Calculated properties

According to r²SCAN, AsP₂ (Cmc2₁, no. 36) has a calculated band gap of 0.82 eV.
According to r2SCAN+rVV10, Sc5PbB8Bi (P3m1) has a magnetic moment of 0.00 μB/atom.
At the r2SCAN+rVV10 level, ScMoB4 (Pbam) shows a calculated band gap of 0.22 eV.
According to r2SCAN+U+rVV10, Ti2O3 (C2/c) has a calculated band gap of 0.94 eV. In the lab, Ti2O3 (corundum) shows a band gap of 0.1 eV (approximate, low-temperature semiconducting phase).
At the r²SCAN level, Ga₃Li₃As₄O₁₂ (P2₁2₁2, no. 18) shows a density of 3.76 g/cm³, an energy above competing phases of 43 meV/atom and a cohesive energy of 4.45 eV/atom.
According to r²SCAN, PtBaGe (210) (P2₁3, no. 198) has an adsorption energy of H by r2SCAN of -0.49 eV, an adsorption energy of CH3 by r2SCAN of 0.47 eV and an adsorption energy of H less that of CH3 by r2SCAN of -0.97 eV.
At the r2SCAN, against HSE06's band edges level, interstitial H in MgNb4O10 (P1) shows a formation energy of interstitial H⁺ at the valence-band top of -0.09 eV.
At the r²SCAN level, SnPd₄ (I4/m, no. 87) shows a bulk modulus of 172 GPa.
According to HSE, Mo₅ULi₁₂O₂₄ (P1, no. 1) has a volume of 13.6 Å³/atom.
At the r²SCAN level, Ti₃SrSb₄ (Fmmm, no. 69) shows a formation energy of -0.74 eV/atom.
According to HSE, MgSnO3 (Ibca) has a formation energy of -2.13 eV/atom.
According to r2SCANh, Hf₃N₄ (Fd3̄m, no. 227) has a calculated least direct gap of 2.08 eV, a calculated band gap with spin-orbit coupling of 1.93 eV, a density of 10.65 g/cm³ and an energy above competing phases of 17 meV/atom. As measured, Hf3N4 (I-43d) has a band gap of 1.8 eV (at an unstated temperature, by x-ray absorption and emission). As measured, Hf3N4 (cubic (c-Hf3N4), I-43d) has a band gap of 1.8 eV and a density of 13.06 g/cm³.
According to r²SCAN, Pd₆P₅S₇ (P1, no. 1) has a density of 4.90 g/cm³ and a cohesive energy of 3.91 eV/atom.
According to r²SCAN, TaNb3N4 (P-6m2) has a states at Fermi level of 0.05 per eV per atom.
According to r²SCAN, the (310) surface of Ti2WRu5B2 (P4/mbm) has a surface energy of 3.00 J/m2.
At the r²SCAN level, La₃O (R3̄c, no. 167) shows a volume of 28.1 Å³/atom.